Calculated properties

In experiments on MgZn2O3 (alloy, P63mc), the band gap is 3.99 eV (film, optical transmission). Neutral Zn on the Mg site (ZnMg) in monoclinic MgZn₂O₃ (magnesium zinc oxide) in P2₁ (supercell size: 24 atoms) was studied in GGA-PBE, where its theoretical largest gap near E_F equals 1.226 eV and its theoretical HOMO-LUMO gap equals 1.226 eV.
Experiment gives WS2 (P63/mmc) a band gap of 1.4 eV (bulk, indirect). 2H-tungsten disulfide was studied in rVV10, where its theoretical largest gap near E_F equals 0.945 eV and its theoretical HOMO-LUMO gap equals 0.945 eV.
A neutral vacant Sb site (VSb) in hexagonal NaBeSb (sodium beryllium antimonide) in P6₃/mmc (-1.6% biaxial strain in the (0001) plane, 24-atom supercell) was studied in GGA-PBEsol (remark: doubtful: the moment doesn't fit the electron count, so bands are partly filled on this k-mesh), where its theoretical HOMO-LUMO gap equals 0.000 eV.
the (0001) alpha-quartz germanium dioxide surface in P3₂21 (t_film = 9.6 Å) was studied in r²SCAN (remark: doubtful: it includes the strain energy of another functional's geometry), where its surface formation energy equals 0.62 J m-2.
Within PBE0@PBE, a neutral Te vacancy (6-fold site) in a sheet of Sb2SSeTe (20-atom cell) (remark: doubtful) is found to have a VBM depth below vacuum of 5.52 eV.
Within GGA-PBE, substitutional Sb on the W site (SbW) in hexagonal ordered W₀.₅Mo₀.₅N in P6₃/mmc (1 in every 8 substituted) (remark: doubtful: it includes the strain energy of another functional's geometry) is found to have a substitution energy of 5.05 eV.
A neutral vacant Al site (VAl) (site 2 of 4) in monoclinic WPt₆Al₆ intermetallic in Cm (supercell size: 26 atoms) was studied in GGA-PBEsol, where its average nearest-neighbor outward relaxation at the defect site equals -0.043 Å and its max. displacement of host atoms equals 0.167 Å.
the (112̄0) trigonal CrMoCN surface in P3m1 (t_film = 4.2 Å) was studied in PET-OMat-S (machine-learned potential), where its surface formation energy equals 2.36 J m-2.
orthorhombic ordered WGe₀.₅Si₀.₅O₄ in Pmmm was studied in GGA-PBE, where its DOS within ~0.4 eV of E_F equals 0.327 states/eV per atom.
Within MACE-MPA-0 (machine-learned potential), substitutional Ga on the Cd site (GaCd) (next to 6 S) in rhombohedral ordered CdS₀.₇₅Te₀.₂₅ in R3̄m (1 in every 16 substituted) is found to have a substitution energy of 0.36 eV.
A neutral vacant Te site (VTe) in paratellurite (tellurium dioxide) (24-atom supercell, Te-rich conditions) was studied in r2SCAN+D4 (remark: doubtful: it includes the strain energy of another functional's geometry), where its formation energy equals 5.71 eV.
Within LDA, a neutral Sn interstitial (Snᵢ) in monoclinic SnSi₂Ge₃ in Cm (36-atom host supercell, chemical potentials taken from the elemental phases) (remark: doubtful: it includes the strain energy of another functional's geometry) is found to have a formation energy of 3.39 eV.
Within GGA-PBE, the (001) facet of orthorhombic TaW₂Si₆ (tantalum tungsten silicide) in Fmmm (t_film = 6.9 Å) is found to have a surface formation energy of 2.18 J m-2.
Neutral As on the Ga site (AsGa) (site 5 of 7) in monoclinic Ga₇PAs₄Sb₂ in Cm (supercell size: 42 atoms) was studied in GGA-PBEsol (remark: doubtful), where its total spin moment per cell equals 0.338 μB and its largest local spin magnetic moment μ_spin equals 0.031 μB.
Within GGA-PBE, neutral vanadium on the Ta site in trigonal TaNbVN₃ (tantalum niobium vanadium nitride) in P3m1 (24-atom host supercell, chemical potentials taken from the elemental phases) (remark: doubtful: it includes the strain energy of another functional's geometry) is found to have a formation energy of -0.44 eV.
Substitutional Se on the P site (SeP) in trigonal Al₃PAsSb in P3m1 (1 in every 4 substituted) was studied in LDA, where its lattice parameter a equals 4.089 Å, its unit-cell edge length c equals 9.894 Å, its avg. dopant–NN distance (4 neighbors) equals 2.578 Å and its atomic volume change ΔΩ/Ω_0 equals 1.030 %.
the (010) orthorhombic ordered Hf₀.₅Zr₀.₅O₂ surface in Pmmn (t_film = 3.6 Å) was studied in HSE06@PBE, where its VBM depth below vacuum equals 7.41 eV.
Cd3In2SnO8 in Cm was studied in LDA, where its E_form equals -1.61 eV atom⁻¹.
Within GGA-PBE, neutral H in an interstitial position (Hᵢ) in inverse spinel magnesium gallate in Imma (28-atom host supercell, chemical potentials taken from the elemental phases) (remark: doubtful: it includes the strain energy of another functional's geometry) is found to have a formation energy of 2.50 eV.
Within GGA-PBEsol, a neutral vacant Ag site (VAg) in tetragonal SrAg₂Ge₂ (strontium silver germanide) in I4/mmm (25-atom host supercell, chemical potentials taken from the elemental phases) is found to have a formation energy of 1.02 eV.
A neutral vacant Sn site (VSn) in cubic SnPb₃Se₄ (tin lead selenide) in Pm3̄m (32-atom host supercell, chemical potentials taken from the elemental phases) was studied in RPBE, where its formation energy equals 1.54 eV.
tetragonal ordered HfGe₀.₅Si₀.₅Te in P4̄m2 was studied in GGA-PBEsol, where its lattice parameter a equals 3.705 Å and its unit-cell edge length c equals 9.149 Å.
the (111) L12 LaPd₃ surface in Pm3̄m (t_film = 9.6 Å) was studied in GGA-PBE, where its DOS within ~0.2 eV of E_F equals 0.314 states/eV per atom.
Within MACE-MPA-0 (machine-learned potential), neutral Xe in an interstitial position (Xeᵢ) in cubic silver arsenate (Ag₃AsO₄) in P4̄3n (32-atom host supercell, chemical potentials taken from the elemental phases) is found to have a formation energy of 3.08 eV.